Al5Sb3Te3 in Pmm2
functional: r²SCAN
shear modulus: 23 GPa
modulus of elasticity: 57 GPa

LaSbS3 in Pna21
functional: r²SCAN
atomic volume: 25.7 A^3/atom

PdCoP in P4/nmm
functional: r²SCAN
volumetric mass density: 8.76 g/cm^3
decomposition energy (negative if stable): -60 meV per atom
cohesive energy of the solid: 4.61 eV atom⁻¹
density of states at the Fermi level: 0.23 per eV per atom

Ga4Ni9Mn3 in P4/mmm
functional: r2SCAN+DMFT at 600 K with a fixed double counting, paramagnetic
DMFT spectral gap in the paramagnetic state: 0.0 eV
largest DMFT instantaneous on-site magnetic moment (z component): 3.63 μB
maximum persistent local moment μ_loc (one Cartesian component, paramagnetic DMFT): 3.45 μB

C2H6TeSBr4 in P-1
functional: r2SCAN+rVV10
shear modulus: 5 GPa
modulus of elasticity: 14 GPa

ZnPtLa2 in P21/m
functional: r²SCAN
volumetric mass density: 8.47 g/cm^3
decomposition energy (negative if stable): 24 meV per atom
cohesive energy of the solid: 4.54 eV atom⁻¹
density of states at the Fermi level: 0.69 per eV per atom

SnCu2Se2S in Cmc21
functional: r²SCAN
volumetric mass density: 5.44 g/cm^3
decomposition energy (negative if stable): 40 meV per atom
cohesive energy of the solid: 3.52 eV atom⁻¹
density of states at the Fermi level: 0.01 per eV per atom

SrCaAl4O8 in Imm2
functional: AFQMC on cohesion (with the RPA's size correction)
AFQMC cohesive energy: 6.198 eV atom⁻¹
proportion of the cohesion energy arising from correlation effects: 28 %

ordered BeTe0.75Se0.25 in P-4m2
functional: r²SCAN
atomic volume: 21.2 A^3/atom

In2Co in Fm-3m
functional: r²SCAN
atomic volume: 20.1 A^3/atom
experiment: In2Co (Fddd): volume = 18.46 Å³/atom (diffraction)

Sr4Fe3O10 in I4/mmm
functional: HSE
computed band-gap energy: 0.00 eV

B1 CrN
functional: r²SCAN
maximum local magnetic moment: 2.33 μB
magnetisation μ_0M: 0.00 T
energy advantage of parallel spin alignment over the best alternative arrangement: -249 meV per magnetic atom
experiment: ordered moment = 2.4 μB (for Cr, in the orthorhombic phase below the Néel point, by neutron diffraction)